DFT results

* monoclinic Sc₂Se₂O₆ClF (Pm): r²SCAN+D3(BJ) (remark: doubtful: it includes the strain energy of another functional's geometry) formation energy from the elements -2.24 eV per atom
* orthorhombic Sc-Ti-Pt compound Sc₂TiPt₃ (Immm): SevenNet-l3i5 (machine-learned potential) formation energy from the elements -1.17 eV per atom
* V₂CP MAX phase: MACE-MPA-0 (machine-learned potential) mean atomic volume 10.9 A^3/atom
* In2GaAl2N5 (I-4m2): LDA theoretical Eg^dir 1.063 eV
* wurtzite HgTe: CAM-B3LYP theoretical Eg^dir 2.078 eV; vs experimental value: HgTe (zincblende, F-43m): band gap = 0.0 eV (298 K, zero-gap, direct)
* zinc-blende BAs, (110) plane strained biaxially by +1%: LDA mean atomic volume 13.5 A^3/atom; vs experimental value: unstrained BAs (F-43m): volume = 13.63 Å³/atom (diffraction)
* trigonal indium gallium aluminum arsenide InGa₃Al₂As₆ (P3m1): r2SCAN formation energy from the elements -0.48 eV per atom
* monoclinic V-Ni compound VNi (P2₁/m), -0.8% [010] uniaxial strain: r2SCAN DOS near EF (about ±0.2 eV) 1.167 states/eV per atom, average band velocity magnitude at EF 2.583 10⁵ m/s, strain energy Es 0.736 meV per atom, uniaxial tensile stress (negative in compression) -2.543 GPa